First-principles data

compound, space group, case, functional, result, measured
MgZn2O3, R3m, -, G0W0 with spin-orbit coupling, calculated band gap 3.64 eV, "MgZn2O3 (alloy, P63mc): band gap = 3.99 eV (film, optical transmission)"
orthorhombic WBi4O8Te, "Pnc2, orthorhombic", "gap: own, wavelength: 248, period: 100, width: 30, height: 150", "Meep, on r2SCAN", wire-grid extinction ratio at 248 nm 41.1 dB; wire-grid transmittance at 248 nm 42 %, -
monoclinic Mn5Ba6O13, "C2, monoclinic", -, DFT-r2SCAN, formation energy -2.52 eV per atom, -
Ga7Hf8N8S2Cl4, P-3, -, r2SCAN+rVV10, density 7.52 g/cm³; energy above competing phases 80 meV/atom; cohesive energy 5.83 eV/atom; states at Fermi level 0.12 per eV per atom, -
cubic copper(I) sulfide (Cu2S), "Pn-3m, cubic", (110) surface, r2SCAN+rVV10, surface energy 0.25 J/m², -
rhombohedral Al2YbBa2O6, "R-3m, rhombohedral", -, DFT-r2SCAN, formation energy -3.17 eV per atom, -
monoclinic Ir2RhNi2, "Cm, monoclinic", -, r2SCAN+rVV10, ratio of the second-greatest to the greatest of the three principal plasma energies 0.93; share of sunlight that a flat surface absorbs 23 %; transmittance of daylight through a film 10 nm thick 9 %; plasmonic quality −ε1/ε2 at 633 nm 0.73; reflectance at 633 nm 78 %; contrast of the reflectance between polarisations at 633 nm 2 points, -
hexagonal Ni2ScSi, "P63/mmc, hexagonal", -, isotropic Eliashberg theory in r2SCAN, superconducting temperature by isotropic Eliashberg theory 0.0 K, -
orthorhombic Mo2Nb2C3, "Pmn21, orthorhombic", -, DFT-r2SCAN, density 8.35 g/cm³; cohesive energy 7.05 eV/atom; states at Fermi level 0.50 per eV per atom, -
ScTiCu3, I4mm, -, G0W0@r2SCAN, lifetime of electrons at 2 eV by G0W0 3.4 fs; inelastic mean free path of electrons at 2 eV by G0W0 0.8 nm; inelastic mean free path of electrons at 5 eV by G0W0 0.3 nm; lifetime of holes at 2 eV by G0W0 6.5 fs; inelastic mean free path of holes at 2 eV by G0W0 1.8 nm, -
rhombohedral Ni3MgO7, "R-3, rhombohedral", temperature: 300, r2SCAN+U, lattice thermal conductivity along c at 300 K by the Boltzmann equation in r2SCAN+U 6.16 W/(m K), -
Sr5Zr2Ti2NbN10, P4, -, r2SCAN+rVV10, magnetic moment 0.00 μB per atom, -
Hf5Tc3O, P4/mmm, -, DFT-PBEsol, bulk modulus 192 GPa, -
hexagonal Be2Co, "P-62m, hexagonal", -, DFT-r2SCAN, magnetic moment 0.00 μB per atom, -
CuHg3O4, P21/c, -, r2SCAN+U, calculated least direct gap 1.44 eV; calculated band gap with spin-orbit coupling 1.45 eV, -
monoclinic Be3Cu2Te4, "Pm, monoclinic", -, r2SCAN+rVV10, magnetic moment 0.00 μB per atom, -
rhombohedral InZn2SbO6, "R3, rhombohedral", "temperature: 300, bands: hse06, carriers: electrons, doping: 19", strained cells' stresses (r2SCAN), "longitudinal modulus, as AMSET was given it 242 GPa", -
orthorhombic germanium monosulfide (GeS), "Cmcm, orthorhombic", -, r2SCAN+rVV10, density 3.63 g/cm³; energy above competing phases 28 meV/atom; cohesive energy 3.84 eV/atom; states at Fermi level 0.01 per eV per atom, "GeS (Pnma): cohesive energy = 715 kJ/mol (heats of formation); GeS (amorphous): density = 3.31 g/cm³ (red-brown form, specific gravity)"
(110)-oriented orthorhombic TaLu3O7 surface, "C2221, orthorhombic", -, DFT-r2SCAN, surface energy 1.25 J/m², -
tetragonal Ni4ZnO5, "I4/m, tetragonal", -, r2SCAN+U, formation energy -1.31 eV per atom, -
trigonal W2Si3O12, "P321, trigonal", -, DFT-r2SCAN, magnetic moment 0.00 μB per atom, -
CaV6O16, Pm, -, DFT-r2SCAN, volume 12.9 Å³ per atom, -
monoclinic silver selenite (Ag2SeO3), "P21/c, monoclinic", -, DD-RSH-CAM with spin-orbit coupling, calculated band gap 4.50 eV, "band gap = 3.72 eV (powder, diffuse reflectance)"
hexagonal CrGa2Cu3O6, "P63/mcm, hexagonal", -, r2SCAN+U, "frequency of the strongest infrared line 448 cm⁻¹; strength of the strongest infrared line 2601 km/mol per formula unit; strength per volume of all the infrared lines 47.45 km/mol per Å³; share of the strongest infrared line in the strength of all 42 %; highest vibration at Γ, without the longitudinal shift 757 cm⁻¹", -